DFT results

Compound, Space group, Method, Remark, Result, experimental value
BeZnSi2P4, Aem2, PBEsol, -, energy per atom referenced to the I-4 atomic arrangement 38.86 meV per atom, -
La2VNiO6, R-3, r²SCAN, not the ground state, lattice constant a 5.570 Å; lattice parameter c 13.16 Å; density 6.809 g cm⁻³; mean NN distance 2.037 Å; shortest La–neighbor distance in the first coordination shell 2.412 Å; maximum distance from La to its first-shell neighbors 2.412 Å, -
Ti2RhCu3Al2, P3m1, PET-OMat-S (machine-learned potential), -, elastic stiffness c44 42.53 GPa; ν (Hill average) 0.315; vL (polycrystal) 5.718 km/s; vt (polycrystal) 2.972 km/s; Debye characteristic temperature from elastic data 405.8 K, -
Ag4Ga5Al, P4/mmm, PBEsol, doubtful, electronic DOS in a window of about ±0.2 eV centered on the Fermi energy 0.293 states/eV per atom, -
Ba2PdS, R-3m, rMS-RPBEl, doubtful, orientationally averaged effective hole mass (harmonic average) 0.484 mₑ, -
HfPtNi2Al4, R3m, r²SCAN, -, formation energy from the elements -0.64 eV per atom, -
In3AlAs2Sb2, P-4m2, mBEEF, -, computed E_gap 0.15 eV, -
CO2, Pa-3, rVV10, doubtful: two programs disagree under rVV10, V/N 13.9 A^3/atom, "volume 14.82 Å³/atom (150 K, diffraction)"